DFT results

- TaPdPtNi (P4/nmm), superlattice with a 1 + 1 repeat: DFT-PBEsol mean atomic volume 14.1 A^3/atom
- ZrNb2Cd (P42/mmc): HISS mean atomic volume 19.4 A^3/atom
- Ti2GaO (P63/mmc): r²SCAN+D3(BJ) mean atomic volume 12.5 A^3/atom
- InS (Fm-3m): DFT-r2SCAN mean atomic volume 22.4 A^3/atom [lab value: InS (Pnnm): volume = 23.29 Å³/atom (diffraction)]
- ordered Zn0.5Cd0.5S0.5Se0.25Te0.25 (C2), superlattice with a 1 + 1 repeat: SevenNet-0 (machine-learned potential) mean atomic volume 26.1 A^3/atom
- CaPbP2 (I-42d): DFT-PBEsol (remark: doubtful: it relaxed to a cell whose proportions differ from the given one's by over 8%) mean atomic volume 27.8 A^3/atom
- WV2Re2Al (Imm2), superlattice with a 1 + 1 repeat: DFT-HSE06 mean atomic volume 14.6 A^3/atom
- AlB2-type CrB2 (P6/mmm): SevenNet-0 (machine-learned potential) mean atomic volume 7.7 A^3/atom [lab value: volume = 7.82 Å³/atom (diffraction)]
- GdInAl2 (P4/mmm): DFT-PBEsol mean atomic volume 20.7 A^3/atom
- Rb2AgP (Cmcm): PET-OMAD-S (machine-learned potential) mean atomic volume 30.1 A^3/atom
- BaSrAg4Pd2 (Amm2), 1 + 1 superlattice: DFT-r2SCAN mean atomic volume 23.3 A^3/atom
- ordered Ta0.5Nb0.5RuCoPt (Pmmm), superlattice with a 1 + 1 repeat: DFT-r2SCAN mean atomic volume 14.0 A^3/atom